compound & space group & system & expt. & functional & remark & result \\
\hline
tetragonal TiCl4 & I-42m & - & TiCl4 (phase not stated): density = 2.06 g/cm³ (194 K) & HSE06+D3 & - & a 5.539 angstrom; c-axis length 10.58 angstrom; density 1.941 g/cm^3; mean distance to the closest neighbouring atom 2.163 angstrom \\
IrRh7 & Fm-3m & - & - & GFN1-xTB (tight binding) & - & aggregate compressional wave velocity V_P 4.916 km s⁻¹; transverse sound velocity v_t of the polycrystalline aggregate 2.636 km s⁻¹; Debye temperature from elastic constants 361.1 K \\
orthorhombic CaCdCu4O6 & Pmm2 & +3% (100) biaxial strain, out-of-plane dimension fixed & - & r2SCAN & doubtful: two programs disagree under PBEsol & strain-induced change in total energy 10.06 meV atom⁻¹ \\
trigonal Y3AsTe2 & P-3m1 & +1.5% (0001) biaxial strain, out-of-plane dimension fixed & - & LDA & - & D(E) averaged from about 0.2 eV below to about 0.2 eV above E_F 0.441 states/eV per atom; strain-induced change in total energy 6.149 meV atom⁻¹; average in-plane normal stress (+ tensile, − compressive) 2.394 GPa \\
monoclinic ScAs3Se4Te2 & Cm & - & - & rVV10 & doubtful: the gap is so narrow that the bands may be inverted & m_h* (harmonic average over directions) 0.359 m0 \\
ScAl2N3 & P-6m2 & -0.75% uniaxial strain along [1-100] & - & MACE-MPA-0 (machine-learned potential) & - & strain-induced change in total energy 0.322 meV atom⁻¹; uniaxial tensile stress (negative in compression) -1.205 GPa \\
8H-SiC & - & uniaxial [1-100] strain of +1.5% & - & PET-OMAD-S (machine-learned potential) & - & strain-induced change in total energy 3.140 meV atom⁻¹; uniaxial tensile stress (negative in compression) 6.455 GPa \\
hexagonal MoN2 & P6_3/mmc & uniaxial [1-100] strain of +0.8% & - & HSE06 & - & calculated energy gap 1.55 eV \\
tetragonal TaNi2B2 & I4/mmm & - & - & LDA & doubtful: it includes the strain energy of another functional's geometry & ΔH_f -0.63 eV/atom \\
Hf2InN & P63/mmc & - & c = 14.74 Å (Cr2AlC type) & r2SCAN & - & a 3.233 angstrom; c-axis length 14.79 angstrom; density 12.05 g/cm^3; mean distance to the closest neighbouring atom 2.454 angstrom; minimum nearest-neighbour distance for In 3.079 angstrom \\
hexagonal LaIrZn & P-6m2 & +2.4% strain along the [1-100] axis, no transverse cell relaxation & - & PBEsol & - & D(E) averaged from about 0.2 eV below to about 0.2 eV above E_F 0.481 states/eV per atom; mean carrier speed at the Fermi energy 4.190 10⁵ m/s; strain-induced change in total energy 5.406 meV atom⁻¹; uniaxial tensile stress (negative in compression) 3.149 GPa \\
monoclinic Sn3Pb3S2Se4 & C2 & - & - & PBEsol & - & ΔH_f -0.50 eV/atom \\
tetragonal CoAlCu & I4mm & - & - & HSE06 & - & ΔH_f -0.03 eV/atom \\
wurtzite BeS & - & pressure: 3 GPa & - & PET-OMat-S (machine-learned potential) & - & min. optical phonon freq. at Γ (imag. as negative) 157.1 cm-1; orientation-averaged phonon thermal conductivity at 300 K 159.1 W m-1 K-1; phonon thermal conductivity κ_ph in the plane normal to c at 300 K 164.5 W m-1 K-1; κ_L,c(300 K) 148.2 W m-1 K-1; isotropic average of the lattice thermal conductivity tensor at 300 K in the absence of isotopic disorder 172.3 W m-1 K-1 \\
trigonal CdZn3S4 & P3m1 & - & Cd0.25Zn0.75S (alloy, P63mc): band gap = 3.2 eV (film, optical absorption) & HSE06 & - & calculated lowest direct bandgap 2.711 eV \\
trigonal CaAl2C2 & P-3m1 & - & - & LDA & - & cell volume per atom 12.5 Å³ per atom \\